First-principles data

Q: What does HISS give for the Ra₂GeO₄ (1 0 0) surface in No. 139 (10.1 Å thin film)?
A: The theoretical E_g^dir is 3.218 eV.

Task: estimate the BEEF-vdW result for an ultrathin sheet of tin zinc oxide (Sn₃ZnO₄) in No. 38 (3 layers thick).
Answer: theoretical E_g^dir 1.438 eV

Q: What does PBEsol give for the (112̄0) face of strontium titanium oxide (SrTiO₃) in No. 148 (10.7 Å thin film)?
A: The theoretical E_g^dir is 3.484 eV.
Experimentally, bulk SrTiO3 (cubic perovskite) has a smallest direct gap of 3.75 eV (298 K, Gamma-Gamma).

Q: What does LDA give for HfO2 in C2/m?
A: The theoretical E_g^dir is 4.718 eV.
In the lab, HfO2 (monoclinic, P21/c) shows a smallest direct gap of 5.61 eV (powder, 300 K, diffuse reflectance).

Task: estimate the LAK result for sodium calcium bismuth oxide (Na₃Ca₂BiO₆) in No. 70.
Answer: theoretical E_g^dir 2.559 eV

Q: What does r2SCAN give for the (112̄0) face of silver gold aluminum oxide (AgAuAl₂O₄) in No. 187 (4.3 Å thin film)?
A: The theoretical E_g^dir is 1.015 eV.

Q: What does HSE06 give for the (0 1 0) face of silver selenide (Ag₂Se) in No. 62 (9.6 Å thin film)?
A: The theoretical E_g^dir is 1.576 eV.
Measurements on bulk Ag2Se (P212121) find a band gap of 0.07 eV (approximate).

Task: estimate the r²SCAN+rVV10 result for ordered Sc₀.₅Al₀.₅N in No. 129.
Answer: theoretical E_g^dir 0.606 eV

Q: What does r²SCAN+rVV10 give for the (1 0 0) face of gallium oxide (GaO) in No. 71 (9.8 Å thin film)?
A: The theoretical E_g^dir is 1.303 eV.

Q: What does HSEsol give for the (010) surface of Mg2CdZnS4 in Cm (9.9 Å film)?
A: The theoretical E_g^dir is 3.595 eV.

Task: estimate the HSE06 result for the InAl₂NP₂ (1 0 0) surface in No. 44 (7.5 Å thin film).
Answer: theoretical E_g^dir 2.495 eV

Q: What does PBEsol give for the (11-20) surface of AlGeO3 in P-31m (4.8 Å film)?
A: The theoretical E_g^dir is 2.154 eV.

Q: What does r²SCAN+D3(BJ) give for an ultrathin sheet of ordered Hf₀.₇₅Ti₀.₂₅S₀.₅Se₁.₅ in No. 5 (layer count 1)?
A: The theoretical E_g^dir is 0.609 eV.

Task: estimate the HSE06+D3 result for an ultrathin sheet of As₂Se₃ in No. 164 (3 layers thick).
Answer: theoretical E_g^dir 1.106 eV and hole conductivity effective mass (directional harmonic mean) 0.494 m_e
Experiment gives bulk As2Se3 (phase not stated) a smallest direct gap of 2.0 eV (single crystal, 300 K, optical absorption).

Task: estimate the rev-vdW-DF2 result for a sheet of W3MoS8 in Pm (2 layers).
Answer: theoretical E_g^dir 1.620 eV
Experiment gives Mo0.25W0.75S2 (alloy, P63/mmc) an optical gap of 1.9 eV (1 layer, reflectance contrast at room temperature).

Q: What does r2SCAN give for the Rb₂ZnAsH (1 0 0) surface in No. 11 (13.4 Å thin film)?
A: The theoretical E_g^dir is 1.788 eV.

Q: What does HSE06+D3 give for an ultrathin sheet of ordered ReS₀.₅Se₁.₅ in No. 2 (3 layers thick)?
A: The theoretical E_g^dir is 1.876 eV.

Task: estimate the HSE06 result for the (010) surface of BeCdSe2 in Pna21 (11.9 Å film).
Answer: theoretical E_g^dir 3.160 eV

Q: What does LDA give for Cs2SeCl6 in Fm-3m?
A: The theoretical E_g^dir is 2.859 eV.

Task: estimate the rSCAN result for YHBrI in No. 160.
Answer: theoretical E_g^dir 3.823 eV

Task: estimate the HISS+SOC result for the (001) surface of PbTe2 in Pnnm (11.8 Å film).
Answer: theoretical E_g^dir 0.250 eV

Q: What does HISS give for the B₅P₂AsSb₂ (0 1 0) surface in No. 44 (6.8 Å thin film)?
A: The theoretical E_g^dir is 1.633 eV.

Task: estimate the rVV10 result for ordered Hf₀.₇₅Ti₀.₂₅SSe in No. 6.
Answer: theoretical E_g^dir 0.365 eV

Q: What does LDA give for the ordered Cd₀.₅Hg₀.₅S₀.₅Se₀.₅ (1 0 0) surface in No. 31 (8.5 Å thin film)?
A: The theoretical E_g^dir is 1.106 eV.